Simulation summary

LAK run on AuCuSnBi (P3m1, trigonal) (remark: doubtful: it includes the strain energy of another functional's geometry) finished: formation enthalpy = 0.14 eV atom⁻¹
PBE run on ordered HfS₀.₂₅Se₁.₇₅ (Cm, monoclinic) (remark: doubtful: it includes the strain energy of another functional's geometry) finished: formation enthalpy = -1.35 eV atom⁻¹
r2SCAN run on BaCaSn₂O₆ (P4/mmm, tetragonal) finished: formation enthalpy = -2.43 eV atom⁻¹
BLYP run on 3C-SiC (F-43m) (remark: doubtful: it includes the strain energy of another functional's geometry) finished: formation enthalpy = -0.28 eV atom⁻¹ [lab value: formation enthalpy -0.325 eV/atom (3C, 298 K)]
rSCAN run on SrCaNi₄As₄ (C2/m, monoclinic) (remark: doubtful: it includes the strain energy of another functional's geometry) finished: formation enthalpy = -0.73 eV atom⁻¹
PBEsol run on SrLa₂SnO₆ (P2₁/c, monoclinic) finished: formation enthalpy = -2.76 eV atom⁻¹
PBE run on spinel Si₃N₄ (remark: doubtful) finished: formation enthalpy = -0.87 eV atom⁻¹ [lab value: formation enthalpy -776 kJ/mol, or -1.149 eV/atom (powder, oxide melt drop solution calorimetry)]
PET-OMAD-S (machine-learned potential) run on ordered CsCl₀.₅Br₀.₅ (P4mm, tetragonal) finished: formation enthalpy = -1.94 eV atom⁻¹
SCAN run on Pt₂Ge (P6₃/mmc, hexagonal) (remark: doubtful: it includes the strain energy of another functional's geometry) finished: formation enthalpy = -0.25 eV atom⁻¹
PBE run on ordered GaP₀.₇₅As₀.₂₅ (Cm, monoclinic) finished: formation enthalpy = -0.40 eV atom⁻¹
PET-OMat-S (machine-learned potential) run on Fe₂PtNi₅ (Pmmm, orthorhombic) finished: formation enthalpy = -0.12 eV atom⁻¹
PET-OMat-S (machine-learned potential) run on Mn₂PBr (P3m1, trigonal) (remark: not the ground state; doubtful: it relaxed to a cell whose proportions differ from the given one's by over 8%) finished: formation enthalpy = -0.09 eV atom⁻¹
PET-MAD-S 1.6 (machine-learned potential) run on Hf₂AuCuSi₄ (P4̄m2, tetragonal) finished: formation enthalpy = -0.42 eV atom⁻¹
PBE run on AlVAs₂Br₂ (I4̄m2, tetragonal) (remark: doubtful: it includes the strain energy of another functional's geometry) finished: formation enthalpy = -0.25 eV atom⁻¹
RPBE run on Ba2AlTaO6 (Fm-3m) (remark: doubtful: it includes the strain energy of another functional's geometry) finished: formation enthalpy = -2.78 eV atom⁻¹
PBE run on Sr₂Ag₂CTe (P6̄m2, hexagonal) finished: formation enthalpy = 0.02 eV atom⁻¹
WC run on Ru2CoNi (P2/m) finished: formation enthalpy = 0.40 eV atom⁻¹
MACE-MPA-0 (machine-learned potential) run on TiC (P6̄m2, hexagonal) finished: formation enthalpy = -0.29 eV atom⁻¹ [lab value: TiC (Fm-3m): formation enthalpy -184.6 kJ/mol (298 K)]
PBEsol run on Na₂Ga₂S₃Se (Pm, monoclinic) (remark: doubtful: it includes the strain energy of another functional's geometry) finished: formation enthalpy = -0.53 eV atom⁻¹
MACE-MPA-0 (machine-learned potential) run on CdGa₂O₄ spinel finished: formation enthalpy = -1.79 eV atom⁻¹ [lab value: formation enthalpy -324.1 kcal/mol (298 K)]
SevenNet-0 (machine-learned potential) run on CdSiO3 (Imm2) finished: formation enthalpy = -1.89 eV atom⁻¹ [lab value: CdSiO3 (phase not stated): formation enthalpy -271.06 kcal/mol (298 K)]
PBEsol run on Sc3TiO6 (P-62m) finished: formation enthalpy = -3.24 eV atom⁻¹
PBE run on RuNi₃Si₈ (P4/mmm, tetragonal) finished: formation enthalpy = -0.36 eV atom⁻¹
SevenNet-0+D3(BJ) (machine-learned potential) run on HfZrGeSiO₈ (I4̄, tetragonal) finished: formation enthalpy = -2.93 eV atom⁻¹